[r2SCANh] CuGaTeS (space group Cc, No. 9): net magnetic moment μ = 0.00 μB/atom
[r2SCAN] ThNiSn (space group F-43m), (100) surface, no spin: WF = 3.61 eV
[r2SCAN] Au₂InGaO₄ (space group P3̄m1, No. 164): density ρ = 9.99 g/cm3, energy relative to competing phases = 70 meV/atom, cohesive energy = 4.13 eV/atom
[OFR2] full-Heusler Co₂MnGe: E_f = -0.29 eV/atom; vs lab value: formation enthalpy = -127 kJ/mol (give or take 0.031, at 298 K, by direct synthesis calorimetry)
[r2SCAN's bands fitted to HSE06's (with spin-orbit coupling)] Sr3P2 (space group I-42d): E_g of the adopted band structure in HSE06 with spin-orbit interaction = 0.65 eV
[r2SCAN] Ba₂VO₄ (space group P2₁/c, No. 14): compression modulus = 69 GPa
[r2SCAN+rVV10] Cs₂LiAlCl₆ (space group P3̄m1, No. 164): E_f = -2.19 eV/atom
[Eliashberg theory (on r2SCAN's linear response, with PBEsol's spin-orbit correction)] HfZr₃BN₃ (space group Pm3̄m, No. 221): γ (r2SCAN, with SOC correction if any) = 8.72 mJ/(mol K²), anisotropic Eliashberg Tc with the r2SCAN functional (incl. SOC correction, if any) = 5.3 K, electron-phonon interaction constant λ = 0.61, T_c from the isotropic Eliashberg equations using r2SCAN with any SOC correction applied = 4.8 K, r2SCAN Fermi-surface spread of the superconducting gap Δ_k, including any spin-orbit correction = 53 %, London magnetic penetration depth of the defect-free crystal (r2SCAN plus any SOC correction) = 46 nm
[r2SCAN] KNa₂Sb (space group Fm3̄m, No. 225), (100) surface: surface energy = 0.44 J/m²
[r2SCAN+rVV10] Na₅Tm₄Si₄O₁₆F (space group I4̄, No. 82): volume = 11.5 A^3/atom
[r2SCAN] Mg₃Nb₂O₈ (space group I4₁/a, No. 88): net magnetic moment μ = 0.00 μB/atom
[r2SCAN] Ba4LaO(BO3)3 (space group Cm), (010) surface (remark: perhaps lowered by a distortion): surface energy = 0.88 J/m²
[HSE06] wurtz-stannite Ag₂CdGeS₄: largest principal value of the lattice thermal conductivity tensor at 300 K (HSE06, phonon BTE) = 1.29 W/m-K, Δκ_L/κ_L from natural to isotopically pure composition (HSE06, 300 K) = 0.69 %
[r2SCAN] CaGaGe (space group P6₃/mmc, No. 194): r2SCAN resistivity of a square wire of width 8 nm at 300 K, including any spin-orbit correction = 98.7 μΩ·cm, r2SCAN Drude scattering time τ of electrons at 300 K, including any SOC correction = 8.8 fs, phonon contribution to the resistivity at 77 K from Ziman's formula with the r2SCAN functional and any spin-orbit coupling (SOC) correction = 21.96 μΩ·cm, r2SCAN plasma frequency = 2.24 eV, (1/ρ)(dρ/dT) of the phonon-limited resistivity at 300 K in r2SCAN with any SOC correction = 0.349 % per K, maximum-to-minimum directional resistivity ratio from r2SCAN with any spin-orbit coupling correction = 1.88
[HISS] ordered Mg₀.₂Cd₀.₈S (space group I4̄, No. 82): computed E_g (HISS) = 3.07 eV, computed difference between the lowest direct and fundamental band gaps (E_dir − E_g) in HISS = 0.00 eV
[r2SCAN] Ag₂ZnIn₂S₅ (space group Cm, No. 8): computed E_g = 0.59 eV
[Boltzmann equation in the hybrid HSE06, with Sc's mass set to 175] scandium oxysulfide (space group P3̄m1, No. 164), temperature: 300, mass of: Sc, mass: 175.0: coherence fraction κ_C/κ_L at 300 K (HSE06 phonon BTE, one element's mass changed) = 1.00 %, proportion of heat-carrying phonon scattering due to 4-phonon interactions at 300 K (Peierls-Boltzmann equation, HSE06 hybrid functional, one element assigned a different mass) = 5.0 %, MFP above which phonons carry half of the heat at 300 K (HSE06 Boltzmann transport, mass of one element altered) = 32.6 nm, κ_L along a at 300 K (HSE06 BTE, one element's mass changed) = 11.85 W/m-K, HSE06 phonon thermal conductivity in the b direction at 300 K from Boltzmann transport theory with one element's mass artificially altered = 11.85 W/m-K, HSE06 phonon thermal conductivity in the c direction at 300 K from the Boltzmann transport equation with the mass of one atomic species changed = 7.48 W/m-K
[r2SCAN+rVV10] β-tantalum oxynitride (space group P2₁/c, No. 14): net magnetic moment μ = 0.00 μB/atom
[r2SCAN+rVV10] chalcopyrite ZnSiAs2 (space group I-42d), temperature: 100: κ_L along the highest-κ direction at 100 K (r2SCAN, BTE) = 96.09 W/m-K, direction-averaged phonon thermal conductivity of the isotopically pure crystal at 100 K from the Boltzmann transport equation with r2SCAN = 108.79 W/m-K, four-phonon contribution to the total scattering rate of heat-carrying phonons at 100 K (BTE, r2SCAN) = 2.3 %, r2SCAN BTE mean free path Λ_50 at 50% thermal conductivity accumulation at 100 K = 1784.7 nm, lattice thermal conductivity κ_a at 100 K from r2SCAN BTE calculations = 96.09 W/m-K, phonon thermal conductivity along b at 100 K from r²SCAN Boltzmann transport calculations = 96.09 W/m-K
[HSE06] Ag₂HfF₇ (space group C2/c, No. 15): computed E_g = 0.75 eV
[r2SCAN] IrSb₂ (space group P2₁/c, No. 14): density ρ = 10.78 g/cm3, energy relative to competing phases = -76 meV/atom, cohesive energy = 4.51 eV/atom; vs lab value: density = 10.98 g/cm³ (300 K)
[HSE06] Pb₄Hf₃TiO₁₂ (space group Pm, No. 6): E_f = -2.52 eV/atom
[r2SCAN] Rb₂Zn₃O₄ (space group C2/c, No. 15): compression modulus = 64 GPa
[Boltzmann equation in r2SCAN+U, with O's mass set to 55] spinel cobalt manganite, temperature: 300, mass of: O, mass: 55.0 (remark: without scattering by spins): r2SCAN+U phonon thermal conductivity in the b direction at 300 K from the Boltzmann transport equation with one element's atomic mass changed = 16.35 W/m-K, lattice thermal conductivity along the c axis at 300 K (BTE, r2SCAN+U, one element's mass altered) = 9.73 W/m-K
[r2SCAN+D4] SbCl4F (space group I-4): E_f = -1.21 eV/atom
[HSE06] Ag₂CdSiS₄ (space group Pc, No. 7), temperature: 300: largest principal value of the lattice thermal conductivity tensor at 300 K (HSE06, phonon BTE) = 0.75 W/m-K, HSE06-BTE average κ_lat at 300 K with no isotope scattering = 0.70 W/m-K, 4ph share of the total scattering rate of heat-carrying phonons at 300 K (HSE06 phonon BTE) = 23.2 %, mean free path above which phonons carry half of the heat at 300 K (Boltzmann transport, HSE06) = 50.6 nm, a-axis lattice thermal conductivity at 300 K (BTE, HSE06) = 0.69 W/m-K, HSE06 phonon thermal conductivity in the b direction at 300 K from Boltzmann transport theory = 0.65 W/m-K
[AMSET (on HSE06's bands)] InSb3Te6 (space group P21/m): μ_e in the photodiode = 117.7 cm² V⁻¹ s⁻¹, photodiode hole mobility μ_h = 50.1 cm² V⁻¹ s⁻¹
[G0W0@r2SCAN] BaCo₂Ge₂ (space group I4/mmm, No. 139): G0W0 electron lifetime at 2 eV = 3.9 fs, G0W0 electron inelastic mean free path at 2 eV = 2.48 nm, G0W0 electron inelastic mean free path at 5 eV = 1.2 nm, G0W0 quasiparticle lifetime of holes 2 eV below the Fermi level = 3.4 fs, hole IMFP at 2 eV (G0W0) = 0.4 nm
[r2SCAN] Ca3Zn2P4 (space group C2/m): density ρ = 3.41 g/cm3, energy relative to competing phases = 27 meV/atom, cohesive energy = 3.55 eV/atom, electronic density of states at the Fermi level N(E_F) = 0.06 per eV per atom
[HSE06] HgAsP (space group R3m, No. 160): computed direct band gap = 1.57 eV
[HSE06, with r2SCAN's spin-orbit correction] calcium orthostannate (space group Pbam, No. 55): computed energy gap of the photodiode's absorbing layer = 4.50 eV
[r2SCAN, for the best-conducting or the mean polarisation] MnP-type nickel monosilicide (space group Pnma, No. 62) (remark: above a zero of ε1 at 1.29 eV that is too damped to count): lowest plasmon excitation energy (polarization-averaged or polarized along the best-conducting direction) = 20.94 eV